Simulation summary

When Mn3Sn (P63/mmc) is measured, the ordered moment is 2.54 μB (single crystal, for Mn, single-crystal neutron diffraction at 300 K). At the RPBE level, Mn$_{3}$Sn in P6$_{3}$/mmc, #194 (ferromagnetic configuration) shows a density of states within about 0.2 eV of the Fermi level of 0.869 states/eV per atom, a spin polarisation near the Fermi level of -5.18 % and a largest spin moment on one atom of 1.756 μB. According to LDA, Co$_{3}$Pd$_{3}$Sb$_{2}$ in P4mm, #99 has a density of states within about 0.2 eV of the Fermi level of 0.732 states/eV per atom, a spin polarisation near the Fermi level of -33.69 % and a largest spin moment on one atom of 0.832 μB. According to PBE, ordered Cu$_{3}$Al$_{0.5}$Ga$_{0.5}$ in Pmm2, #25 has a density of states within about 0.2 eV of the Fermi level of 0.320 states/eV per atom. At the r2SCAN level, Pb2FeSnO6 in P4/mmm (remark: doubtful) shows a density of states within about 0.2 eV of the Fermi level of 0.072 states/eV per atom and a spin polarisation near the Fermi level of 39.57 %. At the WC level, ordered Ta$_{0.75}$Nb$_{0.25}$C in Pmm2, #25 (+1.5% [001] uniaxial strain) shows a density of states within about 0.2 eV of the Fermi level of 0.857 states/eV per atom. At the PBEsol level, MnFe in P4/mmm, #123 ((100) biaxial strain, ε = -1.5%) (remark: doubtful) shows a density of states within about 0.2 eV of the Fermi level of 1.465 states/eV per atom, a mean Fermi velocity of 3.266 10⁵ m/s, an energy relative to the unstrained cell of 9.955 meV/atom and a mean in-plane stress, positive in tension of -10.73 GPa. At the PBEsol level, Pt$_{6}$Ge$_{2}$Si in P$\bar{6}$, #174 ((11$\bar{2}$0) biaxial strain, ε = -0.8%) shows a density of states within about 0.2 eV of the Fermi level of 0.197 states/eV per atom, an energy relative to the unstrained cell of 0.678 meV/atom and a mean in-plane stress, positive in tension of -0.970 GPa. At the r²SCAN+rVV10 level, PbGeCSe in P3m1, #156 (lattice parameters set to PbSnCSe values) (remark: doubtful) shows a density of states within about 0.2 eV of the Fermi level of 0.075 states/eV per atom.